DFT results

When a neutral Mo-on-W antisite (site 1 of 3) in W7Mo [R-3m] (32-atom cell, W-rich) is calculated with r²SCAN+SOC (remark: doubtful: it includes the strain energy of another functional's geometry), the E_form is -0.03 eV.

When silver monochloride [R3m, No. 160] is calculated with HISS, the calculated E_gap is 3.34 eV. Measurements on AgCl (phase not stated) find a band gap of 3.2 eV (50 K).

When the (100) surface of Mg2HgZnS4 [I-42m] (5.7 Å film) is calculated with PBEsol, the surface energy per unit area is 0.90 J m-2.

When the RbLiSe(100) surface [P4/nmm, No. 129] (16.0-Å-thick slab) is calculated with SCAN, the E_vac − E_CBM is 1.44 eV.

When Fe3Al2Si3 [P-1, No. 2] is calculated with r²SCAN, the a-axis length is 4.561 Å, the unit-cell parameter b is 6.270 Å and the length of lattice vector c is 7.393 Å. In the lab, it shows a = 4.618, b = 6.325, c = 7.481 Å (polycrystal, 98% dense, powder XRD, on the paper's own axes).

When a neutral nitrogen vacancy defect (Va_N) (next to 1 Cr, 3 Ti and 2 V) in Ti4VCrN6 [C2/m, No. 12] (24-atom host supercell, chemical potentials taken from the elemental phases) is calculated with r²SCAN, the E_form is 2.49 eV.

When a substitutional vanadium impurity at the manganese site in MgMnAu2 [P4/mmm, No. 123] (1 of 8 replaced) is calculated with GAM, the density of states within about 0.4 eV of the Fermi energy is 0.472 states/eV per atom, the spin polarisation in the vicinity of the Fermi level is -3.79 %, the total spin moment per cell is 33.42 μ_B and the maximum local spin moment is 4.103 μ_B.

We ran PBEsol on Sc4Rh2AuCu [R-3m, No. 166] and found that its density of states within about 0.4 eV of the Fermi energy is 0.628 states/eV per atom.

When Ga substituting for Si in BaUSi2O8 [Cmcm] (1 in 4) is calculated with r²SCAN, the total spin moment per cell is 1 μ_B and the maximum local spin moment is 0.181 μ_B.

We ran HSE12s on B19 TiAu [Pmma, No. 51] and found that its calculated E_gap is 0.00 eV.

When Co2NiAg [P4mm, No. 99] is calculated with PBEsol, the net spin moment is 0.94 μB/atom.

We ran r²SCAN on a neutral Ga vacancy (site 1 of 3) in Ga3Al2N2P3 [Cm] (30-atom cell) and found that its greatest distance moved by any host atom is 0.539 Å.

We ran PBEsol on a neutral N vacancy (site 2 of 3) in Ti3Hf2C2N3 [Imm2] (50-atom cell) and found that its density of states within about 0.4 eV of the Fermi energy is 0.329 states/eV per atom.

When the Ni2PtF8(110) surface [C2/m, No. 12] (10.8-Å-thick slab) is calculated with HSE06 (remark: not the ground state), the maximum local spin moment is 1.800 μ_B.

When a substitutional tellurium impurity at the bismuth site (TeBi) in Rb2KAu3Bi2 [R-3m, No. 166] (1 of 8 replaced) is calculated with r²SCAN, the a-axis length is 6.550 Å, the length of lattice vector c is 22.36 Å, the average of the 3 shortest interatomic distances from the doping site is 3.069 Å and the ΔV_atom/V_atom is 1.700 %.

When a substitutional barium impurity at the tantalum site (BaTa) (site 2 of 2) in 6R-tantalum(IV) selenide [R3m, No. 160] (1 of 8 replaced) is calculated with rVV10, the substitution energy E_sub is 2.01 eV.

We ran PBEsol+DMFT on a substitutional gallium impurity at the germanium site (GaGe) in Co6BGe2 [P-62m, No. 189] (1 of 6 replaced) and found that its largest screened d-shell local moment in the paramagnetic phase is 0.564 μ_B and its largest instantaneous d-electron local moment is 1.504 μ_B.

We ran r²SCAN+SOC on Ti2NbGe2 [P4/mbm, No. 127] and found that its density of states within about 0.4 eV of the Fermi energy is 0.505 states/eV per atom.

When the Ta5W4Pt(110) surface [P4/mmm, No. 123] (9.1-Å-thick slab) is calculated with HSE06, the density of states within about 0.2 eV of the Fermi energy is 0.531 states/eV per atom.

We ran r²SCAN on the neutral arsenic self-interstitial (As_i) in K2Sc2As2O [I4/mmm, No. 139] (35-atom host supercell, chemical potentials taken from the elemental phases) and found that its E_form is 2.09 eV.

We ran PBEsol on CaNiGa6 [P4/mmm] and found that its density of states within about 0.4 eV of the Fermi energy is 0.277 states/eV per atom.

We ran HSE06 on the Hf2Ga2Al(100) surface [Fdd2, No. 43] (7.0-Å-thick slab) and found that its work function is 4.00 eV.

When a substitutional aluminum impurity at the silver site (AlAg) in silver gallium ditelluride [I-42d, No. 122] (doped with 10% aluminum) is calculated with LDA, the calculated HOMO-LUMO gap is 0.000 eV.

When Cd2HgSSe2 [I-4m2] is calculated with PBEsol+D3, the calculated E_gap is 0.25 eV.